First-principles data

Q: What does DFT-PBE give for Cd incorporated on the In sublattice in trigonal InGaAlP3 in P3m1 (sublattice concentration 1/4) (remark: doubtful: the moment doesn't fit the electron count, so bands are partly filled on this k-mesh)?
A: The total spin magnetic moment of the cell is 0.551 μB and the maximum atom-resolved spin moment is 0.057 μB.

Q: What does MACE-MPA-0 (machine-learned potential) give for monoclinic In2GaSb2As in Cm?
A: The E_form is -0.17 eV/atom.

Q: What does DFT-r2SCAN give for orthorhombic AuGa in Pnma?
A: The density of electronic states g(E) within roughly 0.2 eV on either side of the Fermi level is 0.223 states/eV per atom.

Task: estimate the TPSS result for Se incorporated on the S sublattice (site 2 of 4) in monoclinic Zn5S4Te in Cm (sublattice concentration 1/12) (remark: doubtful: it includes the strain energy of another functional's geometry).
Answer: substitution energy 0.15 eV

Task: estimate the HSEsol result for orthorhombic Na4Li2MnBrCl7 in Pmm2 (close dopant pair).
Answer: calculated maximum gap around the Fermi energy 5.006 eV, calculated HOMO-LUMO energy gap ΔEHL 5.006 eV, total spin magnetic moment of the cell 10 μB and maximum atom-resolved spin moment 4.500 μB

Q: What does SevenNet-0 (machine-learned potential) give for the (010) facet of orthorhombic Hf3C2N in Immm (6.8 Å thin film)?
A: The surface energy per unit area is 1.59 J/m2.

Task: estimate the DFT-r2SCAN result for a neutral B vacancy (site 1 of 2) in rhombohedral molybdenum diboride (supercell size: 24 atoms).
Answer: density of electronic states g(E) within roughly 0.4 eV on either side of the Fermi level 0.334 states/eV per atom

Task: estimate the RPBE result for the (11-20) facet of trigonal GaAlN2 in P3m1 (7.9 Å thin film).
Answer: ionization potential 5.54 eV

Task: estimate the DFT-PBE result for the (110) facet of tetragonal GeSiO4 in I4_1md (8.6 Å thin film).
Answer: calculated band gap Eg 2.83 eV

Task: estimate the PET-OMat-S (machine-learned potential) result for the (111) facet of L12 Fe3Ge (4.2 Å thin film).
Answer: surface energy per unit area 1.58 J/m2

Q: What does DFT-r2SCAN give for Al2TaNbO8 in Cmmm?
A: The mean atomic volume is 10.3 Å³ per atom.

Task: estimate the DFT-PBEsol result for cubic AgPb3 in Fm-3m (remark: doubtful: the cell and its end members may not have kept one structure).
Answer: ΔH_mix from the Im-3m end members Pb and Ag 126.5 meV per atom

Experiment gives GaSe (R3m) a band gap of 2.3 eV (film, doped, 3 layers, 77 K, Scanning tunnelling spectroscopy).
Q: What does r2SCAN+D3(BJ) give for an isolated sheet of γ-gallium monoselenide (layer count 1)?
A: The calculated band gap Eg is 2.55 eV.

Task: estimate the DFT-PBE result for an isolated sheet of monoclinic TaSnSe4 in P2/m (2 ML).
Answer: WF 5.35 eV

In the lab, TiO2 (rutile, P42/mnm) shows a mean surface energy of 2.2 J/m² (calorimetry).
Q: What does PET-OMat-S (machine-learned potential) give for the (100) facet of titanium(IV) oxide-B (11.8 Å thin film)?
A: The surface energy per unit area is 0.69 J/m2.

Experimentally, La2Zr2O7 (Fd-3m) has a bulk modulus of 168 GPa (powder, synchrotron XRD in a diamond anvil cell).
Task: estimate the DFT-PBEsol result for La2Zr2O7 in Fd-3m.
Answer: bulk modulus B0 169 GPa

Task: estimate the DFT-PBE result for the (110) facet of tetragonal TiRuNiAl in P4mm (8.6 Å thin film).
Answer: WF 4.62 eV

Task: estimate the DFT-PBE result for the (110) facet of cubic NiZnSb in F-43m (4.1 Å thin film).
Answer: calculated band gap Eg 0.00 eV

Q: What does PET-OMAD-S (machine-learned potential) give for a neutral C interstitial in Zr2Al in I4/mcm (under -0.8% of biaxial strain in the (001) plane, 24-atom cell, Zr-rich)?
A: The formation energy E_f is -0.49 eV.

Q: What does rSCAN give for a neutral Rb-on-K antisite in KRb2Au3Sb2 in R-3m (32-atom cell, from the pure elements) (remark: doubtful: it includes the strain energy of another functional's geometry)?
A: The formation energy E_f is -0.10 eV.

Q: What does rev-vdW-DF2 give for an isolated sheet of herzenbergite (stannous sulfide) (3 ML)?
A: The nearest-neighbor distance averaged over all atoms is 2.626 Å, the thickness between the outermost atoms is 14.23 Å and the average spacing between neighboring layers is 5.661 Å.

Q: What does DFT-r2SCAN give for the (100) facet of epsilon-Cu3Sn in Pmmn (8.5 Å thin film)?
A: The WF is 4.67 eV.

Q: What does DFT (LDA) give for TiTaSi4 in Amm2?
A: The density of electronic states g(E) within roughly 0.4 eV on either side of the Fermi level is 0.412 states/eV per atom.

Task: estimate the DFT-PBE result for orthorhombic Sc2TaNbO8 in Immm (remark: doubtful: it includes the strain energy of another functional's geometry).
Answer: E_form -3.05 eV/atom